Ti4PbC3 in R-3m, rhombohedral was studied in r2SCAN, where its bulk modulus B equals 175 GPa.

SiSe2 in Fdd2, orthorhombic was studied in r²SCAN+rVV10, where its volume per atom equals 27.5 Å³/atom. Experiment gives SiSe2 (Ibam) a volume of 28.25 Å³/atom (diffraction).